When Cu₃Cd₃P₄ (P-43m) is calculated with SevenNet-0 (machine-learned potential), the volume is 19.0 Å³/atom.

We ran DFT-PBEsol on the (110) surface of VCo2Sn (Fm-3m) (8.4 Å film) and found that its mean distance to the nearest neighbour is 2.385 Å, its distance between the film's outermost nuclei is 6.994 Å and its shortest distance between two atoms is 2.291 Å.

When a neutral carbon interstitial (Cᵢ) in Si₆CGe₅ (P3m1) (36-atom supercell, referenced to the pure elements) is calculated with PET-OMat-S (machine-learned potential), the formation energy is 3.72 eV.

In experiments on bulk HfO2 (phase not stated), the band gap is 5.8 eV (approximate). When the (100) surface of HfO2 (P42/nmc) (5.3 Å film) is calculated with HSE06@PBE, the calculated band gap is 4.24 eV.

We ran DFT-PBEsol on a neutral Ga vacancy in 2H-CuGaO2 (P63/mmc) (32-atom cell, from the pure elements) and found that its formation energy is 6.86 eV.

We ran DFT-PBEsol on the (010) facet of CsNC (Amm2) (17.2 Å thin film) and found that its surface energy is 0.13 J/m2.

We ran DFT-PBE on WMo₂ (Fmmm) and found that its lattice constant a is 3.171 Å, its lattice constant b is 4.487 Å, its lattice constant c is 13.44 Å, its density is 13.05 g/cm³, its mean distance to the nearest neighbour is 2.742 Å and its shortest distance between two atoms is 2.739 Å.

We ran DFT-PBEsol on oxygen replacing nitrogen (O_N) (site 4 of 4) in ordered Hf₁.₅Zr₁.₅N₂ (Cm) (25% O-doped) and found that its lattice constant a is 15.63 Å, its lattice constant b is 3.217 Å, its lattice constant c is 5.575 Å, its mean distance from the doped site to its 6 nearest neighbours is 2.302 Å and its change in volume per atom is 0.214 %.

When Ag substituting for Pt in PtCuAl3 (P3m1) (under +2% of biaxial strain in the (0001) plane, 1 in 9) is calculated with DFT-PBE, the lattice constant a is 4.325 Å, the lattice constant c is 5.047 Å, the mean distance from the doped site to its 11 nearest neighbours is 2.746 Å and the change in volume per atom is 0.219 %.

We ran DFT-PBE on the (001) facet of Co₂SbAsS₂ (P2₁) (11.5 Å thin film) and found that its mean distance to the nearest neighbour is 2.283 Å, its distance between the film's outermost nuclei is 10.23 Å and its shortest distance between two atoms is 2.147 Å.

When the (100) facet of ordered W₀.₂₅Mo₀.₇₅C (Imm2) (7.2 Å thin film) is calculated with r2SCAN+SOC (remark: doubtful), the density of states within about 0.2 eV of the Fermi level is 0.359 states/eV per atom.

We ran rev-vdW-DF2 on a neutral selenium vacancy defect (v_Se) (site 3 of 4) in WMoSe₂Te₂ (P3m1) (supercell size: 36 atoms) and found that its mean outward shift of the defect site's first shell of neighbours is 0.069 Å and its largest shift of a host atom is 0.144 Å.

When the (110) facet of Cs₂YAgF₆ (Fm-3m) (6.6 Å thin film) is calculated with DFT (r2SCAN), the mean distance to the nearest neighbour is 2.337 Å, the distance between the film's outermost nuclei is 5.665 Å and the shortest distance between two atoms is 2.094 Å.

We ran DFT-PBE on the (001) facet of rock-salt TiN (Fm-3m) (10.5 Å thin film) and found that its density of states within about 0.2 eV of the Fermi level is 0.416 states/eV per atom.

We ran DFT (LDA) on the (100) surface of TaMoN (P4/nmm) (7.7 Å film) and found that its work function is 3.85 eV.

When a free-standing 2D crystal of ordered InSe₀.₅S₀.₅ (P6₃mc) (3-layer) is calculated with HSE06@PBE (remark: doubtful), the ionization potential is 6.41 eV.

We ran DFT-PBEsol on the (11-20) facet of ordered HgS₀.₅Se₀.₅ (P3m1) (10.6 Å thin film) and found that its surface energy is 0.19 J/m2.

When a (110) surface slab of InP (roughly 13 Å in thickness, outermost P sites occupied by N) is calculated with DFT-PBE, the mean distance to the nearest neighbour is 2.380 Å, the height between the outermost atoms is 9.665 Å and the distance from a replaced site to the nearest atom of the rest of the film is 2.162 Å.

When TaNbO₅ (P2/m) is calculated with DFT (r2SCAN), the lattice constant a is 3.835 Å, the lattice constant b is 7.715 Å and the lattice constant c is 6.795 Å.

We ran DFT-PBEsol on Br substituting for S (site 1 of 2) in a sheet of Hf3S4Se2 (25% Br) (remark: doubtful) and found that its work function is 4.50 eV.

We ran DFT-PBEsol on a (110) surface slab of EuO (~9 Å thick) and found that its lattice constant a is 3.512 Å, its lattice constant b is 4.967 Å, its mean distance to the nearest neighbour is 2.379 Å and its height between the outermost atoms is 7.066 Å.

When Ag2Al5 (R-3m) is calculated with DFT-PBE (remark: doubtful), the density of states within about 0.4 eV of the Fermi level is 0.357 states/eV per atom.

As measured, bulk InS (Pnnm) has a band gap of 1.9 eV (single crystal, 300 K, optical measurements). We ran HSEsol on a free-standing 2D crystal of InS (P-6m2) (2-layer) and found that its calculated band gap is 2.17 eV.

We ran GFN1-xTB (tight binding) on HfGeSi₄N₈ (Pm) and found that its elastic Debye temperature is 434.4 K.

We ran DFT-PBEsol on a (001) film of SnBi (about 10 Å thick) and found that its density of states within about 0.2 eV of the Fermi level is 0.554 states/eV per atom.

When Pb substituting for Mg (next to 6 Cd and 6 Mg) in Mg2Cd (Cmcm) (1 in 24) is calculated with DFT-PBE, the substitution energy is 0.34 eV.

When Pb substituting for Zr in HfZrN2 (R-3m) (1 in 7) is calculated with DFT (r2SCAN), the substitution energy is 6.71 eV.

We ran PBE+D3(BJ) on a neutral sulfur-on-selenium antisite (S_Se) (site 1 of 2) in Pt₃TeS₃Se₂ (Cm) (supercell size: 27 atoms) and found that its mean outward shift of the defect site's first shell of neighbours is -0.027 Å and its largest shift of a host atom is 0.037 Å.

We ran optB86b-vdW on the (11-20) facet of Li₂ZnSi₃ (P3m1) (6.1 Å thin film) and found that its density of states within about 0.2 eV of the Fermi level is 0.367 states/eV per atom.

When Ti₃F₆Br₄Cl₂ (C2/m) is calculated with optB88-vdW, the hole mass (harmonic mean over directions) is 1.420 m_e.

We ran DFT-PBE on Ru₄Cu₃Ag (R-3m) (remark: doubtful: it includes the strain energy of another functional's geometry) and found that its energy of mixing from RuCu and RuAg in the R-3m structure is 25.98 meV/atom.

We ran DFT-PBEsol on a (010) surface slab of FeNiB (~8 Å slab cut parallel to {100} of the tetragonal parent structure, with Pd occupying the outermost Fe sites) and found that its magnetic moment is 0.44 μB/atom.